DFT (PBEsol) run on ordered Mg0.5Zn0.5FeF5 [C2] (remark: not the ground state) finished: largest on-site spin moment = 4.163 μ_B
rev-vdW-DF2 run on Cu2CdSnO4 [P4mm] finished: electronic DOS in a window of about ±0.2 eV centered on the Fermi energy = 0.298 states/eV per atom, spin polarization around the Fermi energy = -5.84 %, largest on-site spin moment = 0.098 μ_B
HSE06 hybrid DFT run on Sn2GeSe3 [P-3m1] (remark: doubtful: the step to a band edge, which was taken from another method's bands, may not hold here) finished: theoretical electronic band gap = 0.00 eV
HSE06 hybrid DFT run on InSc3O6 [Cm] finished: theoretical minimum direct band gap = 5.446 eV
DFT (PBEsol) run on VCoSi [Pnma] finished: a-axis length = 5.892 Å, b-axis lattice constant = 3.520 Å, lattice constant c = 6.751 Å, crystallographic density Dx = 6.545 g/cm^3, mean nearest-neighbor separation = 2.310 Å, distance from cobalt to the closest atom in its first coordination shell = 2.221 Å [measured: a = 5.954, b = 3.596, c = 6.856 Å (293 K, diffraction, on the paper's own axes)]
rSCAN run on kesterite Cu2ZnSnS4 (remark: doubtful: it includes the strain energy of another functional's geometry) finished: formation enthalpy = -0.60 eV/atom [measured: formation enthalpy = -467.6 kJ/mol]
DFT (PBEsol) run on 2H-Si0.5Ge0.5, +2.4% biaxial strain parallel to (11-20) (remark: doubtful: the gap is so narrow that the bands may be crossed or inverted) finished: theoretical electronic band gap = 0.11 eV [measured: Si0.5Ge0.5 (alloy, amorphous): optical gap = 1.43 eV (film, hydrogenated a-Si,Ge:H, about 50 at.% Ge, magnetron sputtered, Tauc plot)]
DFT (PBE) run on B3AlP2Sb2 [Amm2] finished: electronic DOS in a window of about ±0.2 eV centered on the Fermi energy = 0.167 states/eV per atom
PET-OMat-S (machine-learned potential) run on Ta3MoC4 [Pm-3m] (remark: without LO-TO splitting) finished: highest phonon wavenumber at q = 0 (without LO–TO splitting) = 595 cm-1
PET-MAD-S 1.6 (machine-learned potential) run on BaCd2Sb2 [P-3m1] finished: compression modulus = 39 GPa
DFT-LDA run on hexagonal CdTe, initially wurtzite finished: C33 = 78.54 GPa, C44 = 12.25 GPa, Poisson's ratio (Voigt–Reuss–Hill average) = 0.355, longitudinal acoustic velocity (polycrystalline average) = 3.308 km/s, polycrystalline shear wave velocity = 1.568 km/s, Debye characteristic temperature from elastic data = 163.5 K [measured: CdTe (phase not stated): Debye temperature = 158 K (low-temperature limit); CdTe (zincblende, F-43m): Poisson's ratio = 0.41, longitudinal speed of sound = 3.4 km/s (300 K), transverse speed of sound = 1.7 km/s (300 K)]
optB88-vdW run on ZnSiO3 [Pmn21] finished: conduction-band effective mass = 0.42 mₑ
r2SCAN meta-GGA run on PbHgSe2 [P3m1] (remark: doubtful: it includes the strain energy of another functional's geometry) finished: formation enthalpy = -0.27 eV/atom
MACE-MPA-0 (machine-learned potential) run on TaWCo6 [P-6m2], -3.6% biaxial strain parallel to (11-20) finished: volume = 11.5 Å³/atom
r2SCAN meta-GGA run on ZrSi2O6 [C222], biaxially strained by +3.6% in the (001) plane, cell otherwise fixed finished: theoretical minimum direct band gap = 5.542 eV
DFT (PBEsol) run on Mg3P2 [P-3m1], biaxially strained by +1% in the (0001) plane, cell otherwise fixed finished: static dielectric constant ε0 = 22.6
LAK run on Cr3MnSi4 [R3], biaxially strained by +1.6% in the (0001) plane, cell otherwise fixed (remark: doubtful) finished: magnetization M = 0.78 μB per atom
PET-OMat-S (machine-learned potential) run on MnNiP [P-62m], +0.8% biaxial strain parallel to (10-10) finished: ΔE vs. the undeformed cell = 1.146 meV/atom, direction-averaged in-plane stress σip (positive for tension) = 1.891 GPa
DFT (PBEsol) run on α-NaS [P-62m], +1% uniaxial strain along [11-20] finished: directionally averaged hole effective mass (harmonic mean) = 1.004 mₑ, ΔE vs. the undeformed cell = 0.186 meV/atom, tension-positive uniaxial stress = 0.435 GPa
DFT (PBEsol) run on SnGe2Se3 [Cm] finished: volume = 23.7 Å³/atom
DFT (PBEsol) run on ordered HfGe0.5Si0.5O4 [P-4m2] finished: formation enthalpy = -2.82 eV/atom
PBE+D3 run on cubic BaF2 [Fm-3m], uniaxial [111] strain of +1.6%, laterally clamped finished: ΔE vs. the undeformed cell = 1.331 meV/atom, tension-positive uniaxial stress = 1.326 GPa
DFT (PBEsol) run on ZrNb4CrN6 [P3m1] finished: volume = 10.3 Å³/atom
r2SCAN meta-GGA run on LiSbOS [R3m] finished: conduction-band effective mass = 0.51 mₑ